SrAg2Zn2 in I4/mmm by GGA-PBEsol => mean density of states in a window of roughly ±0.2 eV centred on E_F 0.457 states/eV per atom, direction-averaged Drude plasma frequency 5.907 eV, unscreened plasma energy in the basal plane 5.958 eV, Drude plasma energy ħω_p along the c axis 5.802 eV, direction-averaged ρλ 11.76 10⁻¹⁶ Ω m², product of resistivity and electron mean free path in the ab plane 11.41 10⁻¹⁶ Ω m²
GaN in P42/mnm by GGA-PBEsol (remark: without LO-TO splitting) => highest-frequency Γ mode without LO–TO splitting 728 cm-1 [experimental value: GaN (F-43m): highest zone-centre phonon = 552 cm⁻¹]
ZnCdSn2P3As in P1, +2% biaxial strain in the (001) plane by HSE => maximum first-shell bond length around cadmium 2.658 Å, out-of-plane strain normal to (001) -2.081 %
BeZnCd2S4 in P-42m by PBEsol+D3(BJ) => calculated band gap E_g 1.93 eV
GaAlBAs3 in C2221 by PET-MAD-S 1.6 (machine-learned potential) (remark: without LO-TO splitting) => highest-frequency Γ mode without LO–TO splitting 581 cm-1
Cd2Hg3S3Se2 in Imm2 by HSEsol => calculated min. direct gap 0.677 eV
Rb2ZnGeTe4 in I-42m by HSE => ΔH_f -0.70 eV/atom
Ti3RuAl2N2 in P3m1 by HSE => mean density of states in a window of roughly ±0.2 eV centred on E_F 0.403 states/eV per atom